Calculated properties

Task: estimate the DFT-PBE result for the (021) surface of PtBe (Cmcm).
Answer: workfunction 4.5 eV

Task: estimate the r²SCAN+rVV10 result for Cu2 Zn1 Zr1 (Fm-3m).
Answer: volume per atom 14 A^3/atom
Measurements on it find a volume of 14.75 Å³/atom (diffraction).

Task: estimate the r²SCAN+rVV10 result for the (010) facet of B1 F7 Pb2 (Cm).
Answer: semilocal IP 8.32 eV and CBM depth below vacuum (semi-local functional) 2.52 eV

Q: What does LDA give for Bi in the Cu matrix at −0.5 GPa and a temperature of 300 °C (remark: positive pressure is hydrostatic tension)?
A: The relaxation volume of the solute is 15.4 Å³, the attempt frequency Γ0 is 2.52 THz, the activation energy Q for solute diffusion is 1.44 eV and the log₁₀ D_solute (cm²/s) is -14.73.